TiMgO3 in #99 by rev-vdW-DF2 => volume per atom 12.5 Å3/atom [experimental value: TiMgO3 (R-3): volume = 10.26 Å³/atom (diffraction)]